First-principles data

1. Mg2GeSiN4 (space group P21), Bi substituting for Mg (site 1 of 2), 1 in 8: HSE06@PBE calculated widest gap near the Fermi level 1.346 eV, calculated gap between filled and empty levels 0.993 eV, net spin moment of the cell 1 μB, largest spin moment on one atom 0.237 μB
2. ordered Sn0.5Si0.5O2 (space group P2_1): rigid-ion Morse (force field) (remark: doubtful: it relaxed to a cell whose proportions differ from the given one's by over 8%) volume 15 Å³ per atom
3. cadmium(II) telluride (CdTe), (110) slab, 13.8 Å slab: PBE ionization potential 5.2 eV [observed: ionisation energy 5.78 eV ((110) face)]
4. aluminum(III) oxide (Al2O3) (space group R-3), (11-20) slab, 7.2 Å slab: PBE ionization potential 7.2 eV
5. CaZnHf2O4F4 (space group Cm): PBEsol mean distance from Ca to its 8 nearest neighbours 2.401 Å, mean distance from Zn to its 8 nearest neighbours 2.360 Å
6. zinc tin trioxide (ZnSnO3) (space group R32): r²SCAN+D3(BJ) mean electron effective mass 0.22 electron masses
7. ScGe2SbTe5 (space group P3m1), neutral point defect V_Ge (site 2 of 2), supercell size: 36 atoms: rev-vdW-DF2 mean outward shift of the defect site's first shell of neighbours -0.001 Å, largest shift of a host atom 0.462 Å
8. greenockite (cadmium monosulfide), point defect Al_Cd, 1 out of 18: r2SCAN lattice constant a 4.153 Å, lattice constant c 6.787 Å, mean distance from the doped site to its 4 nearest neighbours 2.293 Å, change in volume per atom -0.492 %
9. RbAuI2Br (space group P-1): PBEsol transverse speed of sound in a polycrystal 0.895 km/s, elastic Debye temperature 89.92 K
10. LiLaSnP2 (space group Pmmm), neutral point defect V_Sn, 30-atom cell, chemical potentials of the pure elements: AM05 (remark: doubtful: it includes the strain energy of another functional's geometry) formation energy 0.2 eV
11. lead zirconate titanate 50/50 (Pb2ZrTiO6) (space group P4mm): PBE calculated band gap 2.5 eV
12. Zn3SO2(110) slab (space group Cmc2_1), 15.5 Å slab: PW91 (remark: doubtful: it includes the strain energy of another functional's geometry) surface energy 0.7 J/m²